DFT results

trigonal Cr2WMoN4 (P3m1, trigonal), -3% equibiaxial strain in (0001) / DFT (PBE) / volume: 8.8 Å³ per atom
rhombohedral BaAl2SnO6 (R32, rhombohedral) / DFT (PBEsol) / volume: 11.1 Å³ per atom
SrSeS (Cc) / DFT-LDA / volume: 25.4 Å³ per atom
trigonal ordered Cd0.5Zn0.5Te (P3m1, trigonal) / rev-vdW-DF2 / volume: 32.8 Å³ per atom
hexagonal MgHfHg6 (P-6m2, hexagonal), -0.75% uniaxial deformation along [0001] / DFT (PBE) / volume: 22.3 Å³ per atom
tetragonal KAg2AsO4 (I-42m, tetragonal) / DFT-LDA / volume: 14.3 Å³ per atom [experimental value: volume 15.42 Å³/atom (293 K, diffraction)]
rhombohedral ZrTaC2 (R-3m, rhombohedral) / DFT (PBEsol) / volume: 11.7 Å³ per atom
monoclinic PtNi7Si8 (Cm, monoclinic) / MACE-MPA-0 (machine-learned potential) / volume: 12.5 Å³ per atom
Na2CoCrO4 (P-3m1) / SevenNet-0 (machine-learned potential) / volume: 10.7 Å³ per atom
trigonal In3AlGa2P6 (P31m, trigonal), -2% equibiaxial strain in (0001) / DFT (PBEsol) / volume: 22.1 Å³ per atom
rutile GeO2 (P42/mnm) / DFT (PBE) / volume: 9.8 Å³ per atom [experimental value: volume 9.21 Å³/atom (diffraction)]
orthorhombic Pb3Sn3STe5 (Pmmm, orthorhombic), +0.75% uniaxial deformation along [001] / DFT (PBE) / volume: 33.0 Å³ per atom